HISS predicts that Y6NiGe2 (space group P-62m) (-2% biaxial strain in the (10-10) plane) has a computed VBM–CBM gap of 0.00 eV.
PET-OMat-S (machine-learned potential) predicts that CaSn2Te3 (space group P-3m1) (-1% biaxial strain in the (0001) plane) has a volume per atom of 32.9 Å³/atom.
r2SCAN+D3(BJ) predicts that NbSeSH (space group R3m, no. 160) has an electron effective mass m* of 0.69 mₑ.
optB88-vdW gives LaSn2BiO6 (space group R-3, no. 148) an electron effective mass m* of 0.73 mₑ.
r²SCAN gives ordered Hg0.8Zn0.2S0.8Se0.2 (space group R3m, no. 160) (using the Cd4ZnS4Se cell parameters) (remark: doubtful: the gap is so narrow that the bands may be crossed or inverted) a computed Eg (direct) of 0.091 eV.
PBEsol gives Y3Pd2Al7 (space group R-3m, no. 166) (-1% [0001] uniaxial strain) a N(E) within ~0.4 eV of EF of 0.496 states/eV per atom, an energy relative to the unstrained structure of 1.079 meV per atom and an axial stress under uniaxial loading (tensile positive) of -1.696 GPa.
Stillinger-Weber (force field) predicts that Zn3Hg5Se4Te4 (space group Cm) (P1 order with 50% unlike pairs) has a volume per atom of 28.6 Å³/atom.
SevenNet-l3i5+D3(BJ) (machine-learned potential) predicts that NaScSn2O6 (space group P4/mmm, no. 123) has a formation enthalpy of -1.87 eV per atom.
AK13 gives AlGa4NP4 (space group P1, no. 1) (ε_biax = -1.6% in the (001) plane) a computed Eg (direct) of 2.635 eV.
Experiment gives unstrained ZnSnO3 (R3c) a = 5.262, c = 14.003 Å (powder). HSE06 predicts that LiNbO3-type ZnSnO3 (space group R3c) (+0.75% biaxial strain in the (11-20) plane) has a lattice parameter a of 5.295 Å, a lattice constant c of 14.15 Å, a mass per unit volume of 6.777 g/cc, a mean nearest-neighbour distance of 2.014 Å, a minimum distance from O to its nearest neighbors of 2.004 Å and a longest O bond length in the first coordination shell of 2.354 Å.
r2SCAN+SOC predicts that ordered SrMgSi0.5Ge0.5 (space group Pmma, no. 51) has a N(E) within ~0.4 eV of EF of 0.081 states/eV per atom.
SevenNet-0 (machine-learned potential) gives ordered Ga0.125Sc0.875N (space group R-3m, no. 166) an isotropic shear modulus μ (Hill approximation) of 98.88 GPa, a Hill-averaged Young's modulus of 252.5 GPa, an elastic stiffness c11 of 321.2 GPa, an elastic stiffness c12 of 127.5 GPa, an elastic stiffness c13 of 113.9 GPa and an elastic stiffness c33 of 343.6 GPa.
HSE06 predicts that AlBNP (space group C2/m, no. 12) (using the GaBNP cell parameters) has a computed VBM–CBM gap of 2.10 eV.
rMS-RPBEl gives Hg2Al3 (space group P-3m1, no. 164) a N(E) within ~0.2 eV of EF of 0.352 states/eV per atom.
PET-OMat-S (machine-learned potential) predicts that In4BNAs4 (space group R3m, no. 160) has a formation enthalpy of 0.15 eV per atom.
HSE06 gives gamma-Ba4Ta2O9 (space group P6_3/m, no. 176) (+1.2% [1-100] uniaxial strain) a computed VBM–CBM gap of 5.58 eV.
PBEsol predicts that CoNi2In3 (space group P4/mmm, no. 123) has an elastic stiffness c13 of 125.4 GPa, an elastic stiffness c33 of 175.9 GPa, an elastic stiffness c44 of 77.60 GPa, a largest atomic spin magnetic moment of 0.566 μB, an isotropic Poisson ratio (VRH) of 0.339 and a speed of sound (longitudinal, polycrystalline) of 4.644 km s⁻¹.
HSE03 gives MnPd4Au (space group P-1, no. 2) a computed VBM–CBM gap of 0.00 eV.
r²SCAN predicts that Rb2VBr5 (space group I4mm, no. 107) has a DOS spin polarization near EF of 100 % and a largest atomic spin magnetic moment of 1.967 μB.
r2SCAN0 gives Mg6SnO8 (space group Fm-3m, no. 225) (ε_biax = +1.5% in the (001) plane) a computed VBM–CBM gap of 6.61 eV.
r²SCAN gives Al4BP5 (space group R3m, no. 160) a volume per atom of 18.9 Å³/atom.
AM05 predicts that TaNi2Zn3 (space group P4/mmm, no. 123) has a N(E) within ~0.2 eV of EF of 0.509 states/eV per atom.
r2SCAN+rVV10 predicts that Zr4GeC2Se (space group P-6m2, no. 187) has a N(E) within ~0.2 eV of EF of 0.354 states/eV per atom.
SCAN+rVV10 gives In2B2PAs3 (space group Cm) (remark: doubtful: it includes the strain energy of another functional's geometry) a formation enthalpy of 0.12 eV per atom.
r²SCAN gives LiZn2ScO4 (space group I-4, no. 82) an energy relative to the I-42m ordering of -0.749 meV per atom.
MS-B86bl gives YGa3N4 (space group Pmm2, no. 25) a computed Eg (direct) of 1.719 eV.
PBEsol gives Ca4Ag3Ge (space group R-3m, no. 166) (-1.6% [11-20] uniaxial strain) a volume per atom of 23.6 Å³/atom.
DD-r2SCANH gives K2NiH4 (space group I4/mmm, no. 139) a computed VBM–CBM gap of 4.81 eV.
r²SCAN gives Zr4O2SbS (space group P-6m2, no. 187) a volume per atom of 16.2 Å³/atom.
HSE12s gives MnNbZn6 (space group P4/mmm, no. 123) (remark: doubtful) a volume per atom of 15.4 Å³/atom.
When unstrained AlAsO4 (P3121) is measured, the volume is 13.66 Å³/atom (diffraction). r²SCAN predicts that AlAsO4 (space group C222_1, no. 20) (ε_biax = -2% in the (001) plane) has a volume per atom of 14.6 Å³/atom.
mBEEF predicts that CsNa2As (space group R-3m, no. 166) has an electron effective mass m* of 0.18 mₑ.